Computed values

Cs2NaInH6 (Fm-3m); DFT-r2SCAN; computed band gap 1.77 eV
InBiSb2O6 (Pc); SevenNet-l3i5 (machine-learned potential); formation energy -1.31 eV per atom
Sr2HgO2Cl2 (C2/m); DFT-r2SCAN (remark: doubtful: two programs disagree under PBEsol); lattice constant a 11.92 Å; shortest distance from Hg to its first shell of neighbours 1.987 Å; longest distance from Hg to its first shell of neighbours 1.987 Å
Zr2PtS4Se2 (C2/m); r2SCAN+D3(BJ); density 5.454 g/cm³; mean distance to the nearest neighbour 2.499 Å; lattice constant a 12.92 Å; lattice constant b 3.691 Å; lattice constant c 8.953 Å; β of the conventional cell 108.9 °
ScCoFeGe2 (I-4m2); rMS-RPBEl; volume 14.8 Å³ per atom
T2-MgAl2C2; DFT-PBEsol; mean lattice thermal conductivity at 300 K 18.60 W/(m K); lattice thermal conductivity across the c axis at 300 K 20.63 W/(m K); lattice thermal conductivity along the c axis at 300 K 14.55 W/(m K); mean lattice thermal conductivity at 300 K with a single isotope of each element 19.11 W/(m K)
SrCu2Te2 (I4/mmm), +2.4% uniaxial strain along [100]; MVS; computed smallest direct gap 1.038 eV
VRh3 (Pm-3m), +2.4% [001] uniaxial strain, lateral dimensions fixed; DFT-HSE06; density of states within about 0.2 eV of the Fermi level 0.394 states/eV per atom; mean Fermi velocity 6.385 10⁵ m/s; energy relative to the unstrained cell 10.50 meV/atom; uniaxial stress, positive in tension 10.45 GPa
Cd2Be2S3Se (Amm2); mBEEF; formation energy -0.82 eV per atom
Ta2AgAl5 (P4/mmm); DFT-HSE06; computed band gap 0.00 eV
Na2V2Br5Cl (Amm2); HISS (remark: not the ground state); electron effective mass 0.42 electron masses
InGeCrF6 (P3), cell parameters taken from InSnCrF6; rVV10 (remark: without LO-TO splitting); highest zone-center phonon 533 cm⁻¹
Ga4Se3S (P6_3mc), +2.4% (0001) biaxial strain; DD-r2SCANH; computed band gap 1.74 eV
WSeCl4 (P-1); rVV10; bulk modulus 14 GPa
wurtzite indium phosphide; MACE-MPA-0 (machine-learned potential) (remark: without LO-TO splitting); highest zone-center phonon 319 cm⁻¹; vs measured: InP (zinc blende, F-43m): highest zone-centre phonon 302 cm⁻¹ (confocal micro-Raman)
MgZrN2 (R-3m); vdW-DF-C09; volume 11.5 Å³ per atom